Simulation summary

Sc4GaN5 (R-3m), on the lattice of Sc4InN5 / DFT-PBEsol / computed smallest direct gap 1.315 eV
Ba2 Bi1 O6 Ta1 (Pmm2) / rVV10 / computed band gap 1.89 eV [experimental value: Ba2 Bi1 O6 Ta1 (R-3): band gap 3.2 eV (film, 40 nm, optical absorption)]